Calculated properties

Compound  Space group  System  Functional  Volume [Å³/atom]  measured
SiC (carborundum)  No. 156  at p = 1.5 GPa  PET-MAD-S 1.6 (machine-learned potential)  10.3  SiC (R3m) at ambient pressure: volume 10.36 Å³/atom (diffraction)